SiGe (P-3m1)
functional: revPBE
calculated smallest direct gap: 0.559 eV

lead zirconium hafnium oxide Pb3ZrHf2O9 (P4/mmm), 2.5 GPa
functional: HSE06@PBE
calculated smallest direct gap: 3.493 eV

InGaSSe, atomically thin sheet
functional: r2SCAN
calculated smallest direct gap: 1.785 eV

GeSi3 (P-4m2)
functional: r2SCAN
calculated smallest direct gap: 0.859 eV

HgZnSeTe (R3m), ε_biax = +1.2% in the (0001) plane
functional: r²SCAN0+D4
calculated smallest direct gap: 1.253 eV

cubic CsPbBr3, under uniaxial strain of -1% in the [110] direction
functional: GW (G0W0 from PBE)
calculated smallest direct gap: 2.381 eV

wurtzite InP (P63mc)
functional: GW (G0W0 from PBE)
calculated smallest direct gap: 0.961 eV
lab value: InP (P63mc): band gap = 1.42 eV (nanostructure, 300 K, photoluminescence)

h-WO3 (P6/mmm)
functional: HSE06@PBE
calculated smallest direct gap: 2.996 eV
lab value: WO3 (P21/c): smallest direct gap = 3.5 eV (direct optical gap, photoelectrochemical)

Rb2Mg8YLuSb8 (C2/m), +2% biaxial (001) strain at constant perpendicular cell length
functional: r²SCAN0
calculated smallest direct gap: 1.872 eV

SiS2 (P6222)
functional: PBEsol
calculated smallest direct gap: 2.016 eV

ZnSiN2 (R3m), ε_biax = -1.5% in the (10-10) plane
functional: HSE06
calculated smallest direct gap: 1.947 eV

potassium aluminum titanium oxide KAlTi2O6 (Amm2), lattice parameters set to KAlZr2O6 values
functional: r²SCAN0
calculated smallest direct gap: 5.666 eV

Mg2Zn2STe3 (Pm), ε_biax = +1.6% in the (001) plane
functional: PBEsol
calculated smallest direct gap: 0.539 eV

19H-SiC
functional: PBEsol
calculated smallest direct gap: 2.992 eV
lab value: SiC (cubic, F-43m): smallest direct gap = 6.0 eV (300 K)

antifluorite Mg2C
functional: PBEsol
calculated smallest direct gap: 1.493 eV

beta-GaN, 1.5 GPa
functional: GW (G0W0 from LDA)
calculated smallest direct gap: 2.820 eV
lab value: GaN (zincblende, F-43m) at ambient pressure: band gap = 3.3 eV (0 K)

zinc chromium oxide ZnCr2O4 (I41/amd), ε_biax = +2.25% in the (001) plane
functional: HSE06
calculated smallest direct gap: 4.262 eV
largest spin moment on one atom: 2.856 μB

InGaAl2N4 (Pm)
functional: HSE06@PBE
calculated smallest direct gap: 2.719 eV

monoclinic HfO2, +5.4% [100]/[010] shear strain
functional: LDA
calculated smallest direct gap: 3.871 eV
lab value: unstrained HfO2 (monoclinic, P21/c): smallest direct gap = 5.61 eV (powder, 300 K, diffuse reflectance)

Mg2HfSiO6 (R3)
functional: LDA (VWN)
calculated smallest direct gap: 4.781 eV

Pb2ZnSSe2 (I-4m2)
functional: PBEsol0
calculated smallest direct gap: 2.130 eV

sodium lithium sulfide Na3LiS4 (P-3m1), ε_biax = +2.4% in the (0001) plane
functional: HSE06@PBE
calculated smallest direct gap: 2.547 eV

tin platinum sulfide SnPtS4 (P2/m), +1% biaxial (100) strain at constant perpendicular cell length
functional: PBEsol
calculated smallest direct gap: 0.995 eV

Cd3Zn5S5Se3 (Cm), under uniaxial strain of +1.6% in the [010] direction
functional: PBE
calculated smallest direct gap: 1.139 eV

scandium indium gallium oxide Sc2InGaO6 (P-6m2)
functional: HSEsol
calculated smallest direct gap: 4.158 eV

CsSnBrI2 perovskite (P4/mmm)
functional: HSE06@PBE
calculated smallest direct gap: 0.604 eV
lab value: CsSnBrI2 (alloy, Pm-3m): band gap = 1.41 eV (film, 295 K, diffuse reflectance)

Al3P2As (P3m1), -1.5% uniaxial strain along [0001]
functional: PBE0
calculated smallest direct gap: 3.897 eV

yttrium tantalum oxide YTaO4 (I-4m2)
functional: HSE06
calculated smallest direct gap: 4.439 eV
lab value: YTaO4 (C2/c): band gap = 5.0 eV (transmittance)

cubic PbTiO3, starting from the Pm-3m structure
functional: PBEsol
calculated smallest direct gap: 1.621 eV

CO2 (C2)
functional: HSE06@PBE
calculated smallest direct gap: 10.10 eV

MgAl2O4 spinel (Fd-3m), 1.5 GPa
functional: HSE06@PBE
calculated smallest direct gap: 7.158 eV

WMoSeTe3 (P3m1), ε_biax = -2.4% in the (0001) plane
functional: PBE
calculated smallest direct gap: 0.928 eV